DFT results

At the DD-RSH-CAM level, wolframite-type GaTaO4 in P2/c (+1% uniaxial strain along [100], other dimensions held) shows a calculated electronic band gap of 6.39 eV. As measured, unstrained GaTaO4 (P2/c) has a band gap of 4.61 eV (powder, diffuse reflectance). At the PBE0 level, LiNbRhGa in F-43m shows a calculated electronic band gap of 1.59 eV. At the LDA level, Si2CN4 in #41 (shear strain of +0.75% between the [001] and [100] directions) shows a calculated electronic band gap of 4.24 eV. At the AM05 level, BaPd2Ag4 in #139 shows a calculated electronic band gap of 0.00 eV. According to AM05, NiAu2 in I4/mmm has a calculated electronic band gap of 0.00 eV. According to revPBE0, AuBiO2 in #12 has a calculated electronic band gap of 2.84 eV. At the HSE06 level, TaRh2Ga in #123 (same cell size and shape as VRh2Ga) shows a calculated electronic band gap of 0.00 eV. At the HSE12s level, GaAl3N2P2 in #156 (+4.5% (0001) biaxial strain, out-of-plane dimension fixed) shows a calculated electronic band gap of 0.28 eV. At the HSE06 level, HgO2 in #205 (external pressure of 15 GPa) shows a calculated electronic band gap of 1.19 eV. According to r2SCAN, Ca3Cu2Zn2P4 in #164 (-4.5% [0001] uniaxial strain, lateral dimensions fixed) has a calculated electronic band gap of 0.29 eV. At the PBEsol level, PtSi2 in #225 (same cell size and shape as NiSi2) shows a calculated electronic band gap of 0.00 eV. At the HSE06 level, Cu2ZnGeTeSe3 in P1 shows a calculated electronic band gap of 1.07 eV.